Relaxed structures from a DFT study of Br on S's site in Sb2S3 (Pnma)

They can include metastable forms and reference structures, such as a clean host or a free molecule. Learned potentials proposed many of the starting structures, and made any amorphous part.

A periodic cell (BrS35Sb24, charge +1), relaxed in r2SCAN+rVV10:
60
Lattice="0 0 -11.2231 0 -11.4668 0 -11.522 0 0" pbc="T T T"
Sb -11.517 -10.287 -11.168
Sb -9.601 -6.882 -10.491
Sb -1.906 -6.884 -10.492
Sb -5.749 -6.807 -10.316
S -9.614 -1.434 -10.215
S -5.781 -1.421 -10.208
S -1.937 -1.434 -10.212
S -5.759 -9.159 -9.571
S -9.573 -9.145 -9.489
S -1.934 -9.142 -9.483
Sb -7.692 -2.533 -8.955
Sb -3.849 -2.53 -8.953
Sb -0.01 -2.538 -8.949
S -11.51 -6.204 -8.767
S -7.645 -6.239 -8.686
S -3.859 -6.24 -8.688
S -7.682 -0.535 -7.396
S -3.849 -0.534 -7.399
S -0.003 -0.546 -7.415
Sb -11.496 -8.233 -7.294
Sb -7.667 -8.291 -7.121
Sb -3.804 -8.296 -7.124
S -9.593 -3.486 -6.656
S -1.915 -3.487 -6.665
S -5.752 -3.455 -6.636
S -9.586 -7.157 -5.977
S -1.886 -7.165 -5.978
S -5.731 -7.164 -5.904
Sb -9.598 -1.228 -5.674
Sb -1.934 -1.231 -5.678
Sb -5.768 -1.197 -5.646
Sb -11.5 -4.591 -4.897
Sb -7.655 -4.577 -4.894
Sb -3.833 -4.58 -4.897
Br -0.023 -10.109 -4.61
S -7.692 -9.967 -4.523
S -3.847 -9.965 -4.526
S -11.519 -2.337 -3.903
S -7.678 -2.317 -3.896
S -3.834 -2.321 -3.895
Sb -5.767 -8.89 -3.314
Sb -2.1 -8.837 -3.053
S -9.578 -5.242 -3.138
S -5.745 -5.223 -3.133
S -1.912 -5.243 -3.139
Sb -9.433 -8.837 -3.045
S -9.622 -10.954 -1.755
S -5.755 -10.95 -1.788
S -1.899 -10.949 -1.754
Sb -9.579 -3.227 -1.621
Sb -5.74 -3.209 -1.624
Sb -1.898 -3.227 -1.627
S -7.734 -8.071 -1.123
S -3.783 -8.068 -1.105
S -11.517 -8.012 -0.969
S -11.494 -4.32 -0.345
S -7.652 -4.299 -0.335
S -3.818 -4.3 -0.338
Sb -7.647 -10.325 -0.027
Sb -3.865 -10.323 -0.022

A periodic cell (BrS35Sb24, charge -1), relaxed in r2SCAN+rVV10 with forces of up to 0.13 eV/Å left:
60
Lattice="0 0 -11.2231 0 -11.4668 0 -11.522 0 0" pbc="T T T"
Sb -1.896 -6.954 -10.505
Sb -9.591 -6.94 -10.46
Sb -5.766 -6.922 -10.414
S -9.624 -1.487 -10.17
S -5.789 -1.524 -10.144
S -1.933 -1.545 -10.146
S -5.795 -9.172 -9.401
S -1.867 -9.144 -9.354
S -9.598 -9.108 -9.266
Sb -11.512 -2.607 -8.887
Sb -7.713 -2.619 -8.914
Sb -3.856 -2.642 -8.879
S -3.861 -6.252 -8.702
S -0.004 -6.191 -8.655
S -7.641 -6.238 -8.638
Sb -3.811 -8.347 -7.356
S -7.672 -0.583 -7.398
S -3.835 -0.6 -7.405
S 0.001 -0.575 -7.401
Sb -11.417 -8.274 -7.348
Sb -7.734 -8.344 -7.239
S -9.59 -3.482 -6.597
S -5.758 -3.464 -6.608
S -1.907 -3.487 -6.619
S -5.688 -7.148 -5.958
S -2.005 -7.141 -5.961
S -9.573 -7.199 -5.901
Sb -9.525 -1.158 -5.628
Sb -5.728 -1.194 -5.614
Sb -1.894 -1.223 -5.65
Sb -11.467 -4.565 -4.871
Sb -7.693 -4.568 -4.886
Sb -3.837 -4.574 -4.823
S -7.762 -10.121 -4.679
Br -11.52 -10.151 -4.567
S -3.863 -10.085 -4.636
S -7.672 -2.295 -3.887
S -3.84 -2.29 -3.856
S -0.005 -2.315 -3.859
Sb -5.426 -8.397 -3.73
Sb -2.537 -8.158 -3.645
Sb -9.407 -8.987 -3.357
S -9.582 -5.214 -3.107
S -5.769 -5.181 -3.094
S -1.902 -5.17 -3.096
S -9.582 -10.997 -1.789
S -5.715 -10.896 -1.751
S -1.933 -10.95 -1.741
Sb -9.583 -3.196 -1.573
Sb -5.742 -3.167 -1.543
Sb -1.894 -3.142 -1.523
S -7.738 -8.038 -0.952
S -11.496 -8.007 -0.917
S -3.808 -8.048 -0.824
S -11.495 -4.318 -0.327
S -7.665 -4.315 -0.317
S -3.823 -4.31 -0.317
Sb -0.088 -10.358 -0.155
Sb -7.553 -10.353 -0.115
Sb -3.817 -10.428 -0.119

A periodic cell (BrS35Sb24, atomic moments summing to 0.5 μB), relaxed in r2SCAN+rVV10:
60
Lattice="0 0 -11.2231 0 -11.4668 0 -11.522 0 0" pbc="T T T"
Sb -7.704 -10.289 -11.214
Sb -3.89 -10.278 -11.213
Sb -9.623 -6.876 -10.457
Sb -1.945 -6.881 -10.481
Sb -5.727 -6.834 -10.355
S -9.596 -1.451 -10.217
S -5.769 -1.443 -10.214
S -1.916 -1.445 -10.205
S -9.61 -9.137 -9.459
S -1.922 -9.134 -9.458
S -5.842 -9.133 -9.449
Sb -11.514 -2.571 -8.966
Sb -7.673 -2.555 -8.961
Sb -3.84 -2.555 -8.966
S -7.692 -6.22 -8.656
S -3.857 -6.227 -8.671
S -0.007 -6.198 -8.716
S -11.496 -0.583 -7.427
S -3.83 -0.562 -7.415
S -7.659 -0.543 -7.421
Sb -11.477 -8.227 -7.253
Sb -7.688 -8.26 -7.179
Sb -3.836 -8.298 -7.151
S -9.568 -3.521 -6.667
S -5.739 -3.476 -6.651
S -1.898 -3.501 -6.668
S -9.622 -7.156 -5.921
S -5.735 -7.189 -5.9
S -1.943 -7.196 -5.912
Sb -9.575 -1.237 -5.699
Sb -5.746 -1.217 -5.667
Sb -1.909 -1.246 -5.677
Sb -11.456 -4.595 -4.908
Sb -7.627 -4.584 -4.907
Sb -3.802 -4.618 -4.869
Br -11.323 -10.21 -4.691
S -3.878 -10.068 -4.585
S -7.677 -9.988 -4.503
S -11.498 -2.331 -3.921
S -7.642 -2.331 -3.9
S -3.814 -2.333 -3.903
Sb -5.726 -8.926 -3.336
Sb -2.191 -8.728 -3.282
Sb -9.438 -8.867 -3.085
S -9.559 -5.224 -3.141
S -5.724 -5.238 -3.123
S -1.889 -5.224 -3.129
S -2.001 -10.821 -1.77
S -9.626 -10.952 -1.737
S -5.758 -10.929 -1.74
Sb -9.561 -3.206 -1.617
Sb -5.73 -3.203 -1.638
Sb -1.881 -3.196 -1.636
S -7.734 -8.048 -1.079
S -0.015 -7.969 -0.978
S -3.896 -7.977 -0.899
S -11.482 -4.311 -0.365
S -7.644 -4.301 -0.347
S -3.799 -4.286 -0.346
Sb -0.097 -10.252 -0.022

A periodic cell (BrS35Sb24, charge +1), relaxed in r2SCAN+rVV10:
60
Lattice="0 0 -11.2231 0 -11.4668 0 -11.522 0 0" pbc="T T T"
Sb -7.693 -10.266 -11.222
Sb -5.756 -6.947 -10.576
Sb -9.514 -6.796 -10.264
Sb -1.988 -6.794 -10.26
S -9.67 -1.395 -10.215
S -5.781 -1.423 -10.183
S -1.901 -1.399 -10.214
S -5.758 -9.163 -9.485
S -9.629 -9.141 -9.484
S -1.89 -9.138 -9.479
Sb -7.699 -2.498 -8.912
Sb -3.858 -2.499 -8.909
Sb -0.018 -2.532 -8.944
S -11.516 -6.206 -8.586
S -7.66 -6.241 -8.647
S -3.85 -6.234 -8.646
S -7.71 -0.5 -7.396
S -3.835 -0.501 -7.394
S -0.012 -0.542 -7.388
Sb -11.505 -8.326 -7.184
Sb -7.642 -8.324 -7.167
Sb -3.84 -8.316 -7.175
S -5.765 -3.426 -6.711
S -9.593 -3.451 -6.637
S -1.927 -3.451 -6.634
S -9.565 -7.243 -5.899
S -5.743 -7.198 -5.929
S -1.912 -7.245 -5.895
Sb -5.772 -1.194 -5.658
Sb -9.618 -1.193 -5.644
Sb -1.928 -1.193 -5.643
Sb -11.516 -4.558 -4.895
Sb -7.681 -4.557 -4.872
Sb -3.827 -4.56 -4.875
S -7.676 -10.074 -4.569
S -3.887 -10.073 -4.571
S -0.022 -10.072 -4.601
S -7.666 -2.291 -3.903
S -3.864 -2.294 -3.904
S -0.003 -2.302 -3.894
Sb -9.591 -8.946 -3.416
Sb -1.968 -8.949 -3.409
Sb -5.777 -8.939 -3.252
S -9.586 -5.204 -3.143
S -5.753 -5.215 -3.119
S -1.923 -5.202 -3.145
S -9.612 -10.934 -1.769
S -1.915 -10.94 -1.768
S -5.765 -10.95 -1.745
Sb -9.586 -3.195 -1.599
Sb -5.748 -3.209 -1.592
Sb -1.913 -3.195 -1.599
Br -0.002 -7.907 -1.132
S -7.677 -7.987 -0.981
S -3.843 -7.992 -0.99
S -11.506 -4.293 -0.349
S -7.671 -4.295 -0.316
S -3.814 -4.294 -0.319
Sb -0.002 -10.433 -0.027
Sb -3.838 -10.269 -0.004

A periodic cell (BrS35Sb24, charge -1), relaxed in r2SCAN+rVV10:
60
Lattice="0 0 -11.2231 0 -11.4668 0 -11.522 0 0" pbc="T T T"
Sb -7.68 -10.206 -11.213
Sb -5.755 -6.856 -10.544
Sb -9.547 -6.846 -10.299
Sb -1.964 -6.832 -10.309
S -9.763 -1.361 -10.318
S -5.76 -1.268 -10.303
S -1.938 -1.405 -10.187
S -5.755 -9.12 -9.526
S -9.591 -9.139 -9.412
S -1.932 -9.094 -9.382
Sb -7.482 -2.599 -9.04
Sb -0.024 -2.561 -9.039
Sb -4.043 -2.544 -8.986
S -7.646 -6.222 -8.674
S -3.865 -6.195 -8.668
S -11.499 -6.203 -8.608
S -11.503 -0.56 -7.394
S -7.594 -0.603 -7.386
S -3.915 -0.563 -7.373
Sb -11.49 -8.324 -7.225
Sb -7.65 -8.303 -7.181
Sb -3.811 -8.287 -7.207
S -9.531 -3.504 -6.601
S -1.962 -3.49 -6.621
S -5.725 -3.521 -6.417
S -9.556 -7.224 -5.913
S -5.743 -7.151 -5.913
S -1.897 -7.229 -5.914
Sb -9.567 -1.225 -5.7
Sb -1.895 -1.226 -5.689
Sb -5.754 -1.198 -5.589
Sb -11.506 -4.569 -4.821
Sb -7.679 -4.56 -4.793
Sb -3.832 -4.563 -4.796
S -3.891 -10.052 -4.581
S -7.67 -10.039 -4.558
S -0.012 -10.045 -4.593
S -11.518 -2.266 -3.939
S -7.697 -2.301 -3.784
S -3.787 -2.312 -3.756
Sb -1.945 -8.956 -3.366
Sb -9.613 -8.915 -3.358
Sb -5.766 -8.879 -3.331
S -9.627 -5.174 -3.048
S -5.745 -5.224 -3.021
S -1.846 -5.168 -3.039
S -9.575 -10.978 -1.828
S -1.947 -11.023 -1.838
S -5.748 -10.871 -1.747
Sb -5.734 -3.138 -1.639
Sb -1.865 -3.117 -1.564
Sb -9.634 -3.118 -1.52
Br -0.007 -7.788 -1.245
S -7.677 -7.949 -1.001
S -3.81 -7.946 -0.99
S -7.666 -4.195 -0.277
S -3.808 -4.21 -0.294
S -11.494 -4.266 -0.208
Sb -11.505 -10.914 -0.121
Sb -3.831 -10.224 -0.021

A periodic cell (BrS35Sb24, atomic moments summing to 0.5 μB), relaxed in r2SCAN+rVV10 with forces of up to 0.13 eV/Å left:
60
Lattice="0 0 -11.2231 0 -11.4668 0 -11.522 0 0" pbc="T T T"
Sb -7.709 -10.271 -11.215
Sb -5.759 -6.936 -10.555
Sb -9.544 -6.853 -10.317
Sb -1.972 -6.849 -10.311
S -9.641 -1.405 -10.208
S -5.781 -1.431 -10.186
S -1.949 -1.412 -10.193
S -9.615 -9.158 -9.461
S -5.764 -9.169 -9.491
S -1.916 -9.147 -9.449
Sb -0.019 -2.53 -8.982
Sb -7.674 -2.554 -8.92
Sb -3.882 -2.553 -8.92
S -7.669 -6.247 -8.68
S -3.855 -6.237 -8.673
S -11.517 -6.217 -8.625
S -7.69 -0.539 -7.402
S -3.853 -0.54 -7.394
S -0.009 -0.541 -7.395
Sb -11.503 -8.316 -7.197
Sb -7.654 -8.315 -7.185
Sb -3.826 -8.309 -7.195
S -9.593 -3.462 -6.628
S -5.76 -3.459 -6.629
S -1.928 -3.462 -6.625
S -9.568 -7.228 -5.91
S -5.745 -7.187 -5.929
S -1.91 -7.23 -5.91
Sb -9.609 -1.196 -5.662
Sb -1.928 -1.196 -5.657
Sb -5.768 -1.197 -5.638
Sb -11.519 -4.558 -4.864
Sb -7.68 -4.555 -4.856
Sb -3.838 -4.558 -4.864
S -7.685 -10.078 -4.568
S -3.886 -10.085 -4.575
S -0.023 -10.047 -4.589
S -7.676 -2.289 -3.879
S -3.854 -2.29 -3.881
S -0.001 -2.289 -3.892
Sb -9.605 -8.929 -3.373
Sb -1.963 -8.944 -3.371
Sb -5.777 -8.956 -3.289
S -9.591 -5.188 -3.118
S -5.754 -5.216 -3.101
S -1.919 -5.182 -3.124
S -9.603 -10.977 -1.803
S -1.933 -10.988 -1.801
S -5.766 -10.951 -1.742
Sb -9.59 -3.169 -1.587
Sb -5.75 -3.196 -1.594
Sb -1.906 -3.164 -1.6
Br -0.012 -7.704 -1.304
S -7.682 -8.003 -0.986
S -3.841 -8.001 -0.99
S -7.674 -4.282 -0.313
S -3.812 -4.276 -0.319
S -11.506 -4.243 -0.311
Sb -0.001 -10.672 -0.095
Sb -3.832 -10.271 0

A periodic cell (BrS35Sb24, charge +1), relaxed in r2SCAN+rVV10:
60
Lattice="0 0 -11.2231 0 -11.4668 0 -11.522 0 0" pbc="T T T"
Sb -9.469 -6.965 -10.627
Sb -2.023 -6.973 -10.638
Sb -5.74 -6.86 -10.372
S -9.605 -1.415 -10.202
S -5.772 -1.443 -10.191
S -1.948 -1.413 -10.205
S -9.604 -9.17 -9.534
S -5.747 -9.169 -9.473
S -1.894 -9.172 -9.534
Sb -7.693 -2.536 -8.922
Sb -3.845 -2.533 -8.919
Sb -0.014 -2.5 -8.942
S -7.682 -6.265 -8.725
S -3.809 -6.265 -8.729
Br -11.503 -6.087 -8.582
S -7.688 -0.529 -7.393
S -3.845 -0.525 -7.394
S -0.006 -0.511 -7.387
Sb -7.662 -8.32 -7.226
Sb -3.797 -8.317 -7.226
Sb -11.488 -8.459 -6.85
S -5.755 -3.452 -6.644
S -9.603 -3.443 -6.638
S -1.908 -3.445 -6.632
S -5.728 -7.227 -5.975
S -9.549 -7.208 -5.871
S -1.897 -7.199 -5.881
Sb -9.598 -1.193 -5.647
Sb -5.769 -1.196 -5.64
Sb -1.944 -1.19 -5.648
Sb -7.672 -4.556 -4.869
Sb -3.831 -4.554 -4.871
Sb -11.509 -4.547 -4.857
S -7.678 -10.051 -4.58
S -3.858 -10.049 -4.582
S -0.01 -9.976 -4.579
S -11.521 -2.288 -3.866
S -7.671 -2.29 -3.897
S -3.846 -2.292 -3.895
Sb -5.766 -8.941 -3.385
Sb -9.547 -8.91 -3.251
Sb -1.982 -8.908 -3.257
S -9.584 -5.2 -3.113
S -5.751 -5.216 -3.132
S -1.911 -5.197 -3.115
S -9.588 -10.961 -1.791
S -1.92 -10.957 -1.795
S -5.753 -10.906 -1.77
Sb -9.583 -3.182 -1.59
Sb -5.738 -3.22 -1.58
Sb -1.899 -3.178 -1.592
S -11.512 -8.046 -1.075
S -7.682 -8.018 -1.006
S -3.823 -8.014 -1.002
S -11.499 -4.265 -0.336
S -7.66 -4.311 -0.318
S -3.807 -4.312 -0.319
Sb -7.693 -10.324 -0.014
Sb -3.826 -10.325 -0.014
Sb -0.001 -10.297 -0.015

A periodic cell (BrS35Sb24, charge -1), relaxed in r2SCAN+rVV10 with forces of up to 0.14 eV/Å left:
60
Lattice="0 0 -11.2231 0 -11.4668 0 -11.522 0 0" pbc="T T T"
Sb -9.401 -6.925 -10.557
Sb -2.049 -6.852 -10.511
Sb -5.678 -6.855 -10.287
S -9.595 -1.388 -10.204
S -5.772 -1.44 -10.181
S -1.939 -1.405 -10.208
S -1.833 -9.146 -9.667
S -9.634 -9.181 -9.63
S -5.768 -9.201 -9.543
Sb -7.693 -2.551 -8.953
Sb -3.848 -2.588 -8.96
Sb -0.007 -2.539 -9.016
S -7.682 -6.254 -8.709
S -3.776 -6.31 -8.727
Br -11.489 -6.077 -8.61
S -11.496 -0.553 -7.391
S -7.683 -0.571 -7.385
S -3.836 -0.572 -7.42
Sb -7.728 -8.265 -6.968
Sb -0.54 -8.968 -6.77
Sb -3.495 -8.74 -6.842
S -5.731 -3.493 -6.682
S -1.908 -3.452 -6.653
S -9.6 -3.486 -6.615
S -5.794 -7.189 -5.868
S -1.935 -7.103 -5.83
S -9.43 -7.094 -5.708
Sb -1.91 -1.163 -5.728
Sb -5.781 -1.256 -5.637
Sb -9.539 -1.245 -5.588
Sb -7.747 -4.733 -4.905
Sb -3.865 -4.572 -4.883
Sb -0.016 -4.565 -4.892
S -7.654 -10.043 -4.617
S -3.857 -10.021 -4.593
S -0.055 -10.01 -4.489
S -11.505 -2.302 -3.885
S -7.662 -2.332 -3.919
S -3.853 -2.306 -3.9
Sb -5.79 -8.815 -3.486
Sb -9.526 -8.804 -3.311
Sb -1.898 -8.816 -3.051
S -9.603 -5.176 -3.1
S -5.746 -5.212 -3.114
S -1.908 -5.155 -3.099
S -9.554 -10.926 -1.881
S -5.728 -10.853 -1.836
S -1.972 -10.945 -1.822
Sb -5.744 -3.173 -1.644
Sb -9.554 -3.104 -1.643
Sb -1.89 -3.113 -1.623
S -11.516 -8.044 -1.243
S -7.686 -7.97 -1.049
S -3.819 -7.962 -1.019
S -11.473 -4.181 -0.362
S -3.801 -4.239 -0.36
S -7.663 -4.258 -0.348
Sb -7.679 -10.267 -0.076
Sb -11.481 -10.247 -0.085
Sb -3.892 -10.264 -0.028

A periodic cell (BrS35Sb24, charge -1), relaxed in r2SCAN+rVV10 with forces of up to 0.10 eV/Å left:
60
Lattice="0 0 -11.2231 0 -11.4668 0 -11.522 0 0" pbc="T T T"
Sb -1.968 -6.942 -10.578
Sb -9.697 -6.895 -10.531
Sb -5.812 -6.84 -10.414
S -1.896 -1.48 -10.064
S -9.597 -1.42 -10.119
S -5.752 -1.41 -10.107
S -5.834 -9.104 -9.458
S -1.944 -9.146 -9.464
S -9.582 -9.088 -9.411
Sb -7.662 -2.511 -8.865
S -0.033 -6.209 -8.753
Sb -11.486 -2.584 -8.809
Sb -3.848 -2.563 -8.81
S -7.682 -6.165 -8.701
S -3.901 -6.212 -8.74
Sb -3.909 -8.272 -7.295
Sb -11.437 -8.247 -7.334
Sb -7.737 -8.234 -7.283
S -11.489 -0.551 -7.33
S -7.638 -0.501 -7.326
S -3.822 -0.549 -7.323
S -1.873 -3.458 -6.591
S -9.547 -3.444 -6.541
S -5.739 -3.445 -6.548
S -1.951 -7.098 -6.064
S -9.626 -7.114 -5.963
S -5.759 -7.158 -5.925
Sb -9.548 -1.128 -5.61
Sb -5.691 -1.206 -5.532
Sb -1.901 -1.24 -5.548
Sb -11.425 -4.513 -4.813
Sb -7.615 -4.519 -4.827
Br -11.504 -10.079 -4.61
S -7.755 -9.967 -4.583
S -3.861 -9.931 -4.577
Sb -3.783 -4.782 -4.611
S -11.486 -2.25 -3.828
S -7.632 -2.27 -3.81
S -3.81 -2.325 -3.781
Sb -2.592 -7.888 -3.669
Sb -5.73 -8.743 -3.548
Sb -9.518 -8.874 -3.21
S -9.552 -5.157 -3.047
S -5.741 -5.179 -2.972
S -1.811 -5.086 -2.977
S -9.636 -10.937 -1.781
S -5.771 -10.868 -1.831
S -1.926 -10.957 -1.739
Sb -9.547 -3.137 -1.499
Sb -5.7 -3.077 -1.541
Sb -1.866 -2.996 -1.427
S -7.77 -8.015 -1.076
S -3.86 -8.016 -0.974
S -0.026 -7.994 -0.968
S -11.468 -4.24 -0.266
S -7.621 -4.223 -0.271
S -3.782 -4.199 -0.273
Sb -3.807 -10.37 -0.183
Sb -7.649 -10.273 -0.085
Sb -0.147 -10.326 -0.081

A periodic cell (BrS71Sb48, atomic moments summing to 0.5 μB), relaxed in r2SCAN+rVV10:
120
Lattice="0 11.4668 -11.2231 0 -11.4668 -11.2231 -11.522 0 -11.2231" pbc="T T T"
S -11.505 -0.561 -29.855
Sb -11.517 3.274 -29.695
Sb -9.593 -1.211 -28.119
Sb -11.514 -4.574 -27.307
Br -11.343 1.293 -27.107
S -7.624 1.503 -26.912
S -7.664 -2.313 -26.299
S -9.6 -5.214 -25.545
Sb -9.433 2.62 -25.529
S -9.591 6.266 -25.543
S -9.642 0.523 -24.192
S -5.719 0.522 -24.195
Sb -9.609 -3.188 -24.037
Sb -5.772 -3.197 -24.04
S -7.72 3.393 -23.537
S -11.517 -8 -23.408
S -7.696 -4.279 -22.761
S -11.508 7.174 -22.766
S -7.671 7.19 -22.758
Sb -3.838 1.165 -22.457
Sb -7.691 1.158 -22.442
Sb -9.555 -6.859 -21.656
Sb -9.671 4.582 -21.656
Sb -5.721 4.613 -21.596
S -1.908 -1.46 -21.392
S -9.6 -1.42 -21.401
S -5.77 -1.441 -21.398
S -9.593 10.017 -21.393
S -9.601 2.294 -20.723
S -5.805 2.301 -20.731
S -1.92 2.333 -20.672
S -9.617 -9.12 -20.648
Sb -7.689 -2.531 -20.134
Sb -3.842 -2.548 -20.146
Sb -11.503 8.89 -20.141
Sb -7.663 8.933 -20.132
S -11.486 5.219 -19.885
S -7.681 5.228 -19.902
S -3.877 5.225 -19.922
S -7.736 -6.203 -19.843
S -3.84 -6.205 -19.834
S -7.688 -0.511 -18.61
S -3.841 -0.525 -18.626
S -7.665 10.959 -18.614
Sb -7.716 -8.24 -18.361
Sb -11.506 3.181 -18.376
Sb -7.7 3.199 -18.403
Sb -3.859 3.175 -18.386
S -1.922 -3.466 -17.857
S -5.764 -3.448 -17.85
S -9.582 7.97 -17.866
S -9.608 -3.435 -17.835
S -5.756 8.027 -17.834
S -5.758 -7.171 -17.104
S -1.891 -7.185 -17.121
S -9.658 -7.142 -17.1
S -9.586 4.286 -17.102
S -5.776 4.276 -17.116
S -1.986 4.285 -17.141
Sb -5.762 -1.181 -16.872
Sb -1.926 -1.2 -16.885
Sb -9.602 -1.171 -16.848
Sb -5.755 10.285 -16.847
Sb -11.507 -4.557 -16.079
Sb -7.684 -4.558 -16.085
Sb -3.849 -4.572 -16.08
Sb -7.671 6.897 -16.073
Sb -3.832 6.891 -16.06
S -3.793 -10.034 -15.77
S -7.717 1.419 -15.76
S -3.931 1.402 -15.832
S -11.5 1.435 -15.75
S -11.516 -2.289 -15.086
S -7.678 -2.288 -15.102
S -3.838 -2.297 -15.114
S 0 -2.308 -15.11
S -3.837 9.166 -15.079
Sb -5.775 2.552 -14.587
Sb -5.684 -8.908 -14.486
Sb -1.897 -8.925 -14.498
Sb -9.598 2.549 -14.499
Sb -2.276 2.752 -14.5
S -5.764 -5.2 -14.322
S -1.923 -5.209 -14.324
S -5.745 6.235 -14.31
S -1.913 6.258 -14.316
S -1.896 -10.94 -12.959
S -2.055 0.688 -12.977
S -9.588 0.558 -12.934
S -5.758 0.591 -12.931
Sb -9.594 -3.175 -12.797
Sb -5.763 -3.176 -12.801
Sb -1.923 -3.182 -12.818
Sb -1.922 8.278 -12.788
S -3.82 -8.022 -12.189
S -7.677 3.501 -12.152
S -0.046 3.511 -12.195
S -3.907 3.538 -12.027
S -3.84 -4.273 -11.539
S -0.011 -4.27 -11.543
S -3.841 7.182 -11.528
Sb -0.082 1.228 -11.262
Sb -0.002 -10.267 -11.19
Sb -7.679 1.227 -11.196
Sb -3.876 1.215 -11.156
Sb -1.896 -6.899 -10.503
Sb -5.754 4.624 -10.365
Sb -1.974 4.609 -10.4
S -5.749 -1.43 -10.171
S -1.923 -1.411 -10.176
S -1.906 2.337 -9.414
S -5.812 2.363 -9.35
Sb -3.828 -2.521 -8.91
Sb -0.001 -2.506 -8.914
S -0.031 -6.182 -8.706
S -3.841 -0.513 -7.371
S -0.004 -0.502 -7.375
Sb -3.848 3.19 -7.152
S -1.914 -3.437 -6.614
Sb -1.918 -1.177 -5.624

A periodic cell (BrS71Sb48, charge +1), relaxed in r2SCAN+rVV10:
120
Lattice="0 11.4668 -11.2231 0 -11.4668 -11.2231 -11.522 0 -11.2231" pbc="T T T"
S -11.517 -0.527 -29.83
Sb -11.517 3.275 -29.731
Sb -9.583 -1.19 -28.088
Br -11.516 1.389 -27.037
S -7.612 1.531 -26.933
S -11.518 -2.302 -26.304
S -7.667 -2.297 -26.305
S -9.596 -5.224 -25.549
Sb -9.39 2.644 -25.456
S -9.595 6.245 -25.543
S -9.592 0.509 -24.203
S -5.692 0.532 -24.209
Sb -9.598 -3.199 -24.042
Sb -5.75 -3.195 -24.024
S -7.695 3.388 -23.559
S -11.515 -7.989 -23.393
S -11.517 3.438 -23.435
S -11.521 -4.282 -22.768
S -7.67 -4.286 -22.759
S -11.519 7.162 -22.751
S -7.684 7.185 -22.746
Sb -7.62 1.145 -22.451
Sb -3.812 1.188 -22.452
Sb -11.52 -10.275 -22.403
Sb -11.511 1.18 -22.422
Sb -9.599 -6.887 -21.724
Sb -9.602 4.573 -21.635
Sb -5.681 4.616 -21.598
S -9.593 -1.433 -21.404
S -5.762 -1.424 -21.395
S -1.91 -1.435 -21.393
S -9.601 10.033 -21.391
S -9.601 -9.123 -20.664
S -9.573 2.281 -20.714
S -5.789 2.301 -20.739
S -1.91 2.342 -20.667
Sb -11.519 -2.521 -20.136
Sb -7.678 -2.528 -20.135
Sb -3.835 -2.518 -20.132
Sb -11.516 8.926 -20.122
Sb -7.677 8.947 -20.13
S -11.519 -6.173 -19.955
S -7.635 -6.247 -19.901
S -3.82 -6.245 -19.902
S -11.508 5.196 -19.921
S -7.682 5.221 -19.904
S -3.876 5.218 -19.904
S -11.518 -0.511 -18.61
S -7.679 -0.519 -18.601
S -3.84 -0.503 -18.598
S -7.673 10.964 -18.597
Sb -11.513 3.137 -18.373
Sb -7.678 3.185 -18.395
Sb -7.683 -8.28 -18.316
Sb -3.827 3.183 -18.316
S -9.607 -3.449 -17.845
S -5.76 -3.433 -17.835
S -1.924 -3.45 -17.849
S -9.592 8.017 -17.847
S -5.754 8.034 -17.834
S -1.89 -7.187 -17.152
S -9.584 -7.143 -17.166
S -9.613 4.281 -17.151
S -1.933 4.326 -17.165
S -5.723 -7.173 -17.12
S -5.783 4.301 -17.118
Sb -9.602 -1.185 -16.855
Sb -1.929 -1.19 -16.865
Sb -5.769 -1.171 -16.845
Sb -5.747 10.295 -16.844
Sb -11.52 -4.569 -16.08
Sb -7.687 -4.563 -16.077
Sb -3.853 -4.56 -16.077
Sb 0 -4.559 -16.07
Sb -7.665 6.909 -16.074
Sb -3.831 6.907 -16.075
S -3.777 -10.041 -15.786
S -11.512 1.435 -15.791
S -7.733 1.424 -15.785
S -3.902 1.537 -15.708
S -11.517 -2.307 -15.095
S -7.687 -2.294 -15.092
S -3.847 -2.299 -15.084
S -3.827 9.176 -15.091
Sb -5.66 -8.894 -14.51
Sb -1.895 -8.922 -14.523
Sb -9.613 2.542 -14.515
Sb -5.857 2.57 -14.51
S -5.767 -5.213 -14.323
S -1.922 -5.225 -14.325
S -1.922 6.245 -14.32
S -5.749 6.255 -14.322
Sb -2.118 2.648 -14.23
S -1.885 -10.919 -12.967
S -9.626 0.542 -12.963
S -5.819 0.529 -12.985
S -1.921 0.515 -12.976
Sb -9.603 -3.203 -12.792
Sb -5.767 -3.194 -12.803
Sb -1.923 -3.199 -12.821
Sb -1.915 8.264 -12.792
S -3.812 3.385 -12.326
S -3.802 -8.001 -12.196
S -7.709 3.466 -12.186
S -3.847 -4.287 -11.536
S -3.829 7.185 -11.522
Sb -3.894 1.138 -11.223
Sb -7.699 1.183 -11.228
Sb -1.902 -6.885 -10.493
Sb -5.819 4.622 -10.363
Sb -1.891 4.575 -10.411
S -5.753 -1.427 -10.171
S -1.921 -1.431 -10.182
S -5.722 2.305 -9.507
S -1.935 2.282 -9.489
Sb -3.833 -2.529 -8.91
S -3.833 -0.518 -7.377
Sb -3.823 3.184 -7.174
S -1.909 -3.449 -6.621
Sb -1.913 -1.186 -5.631
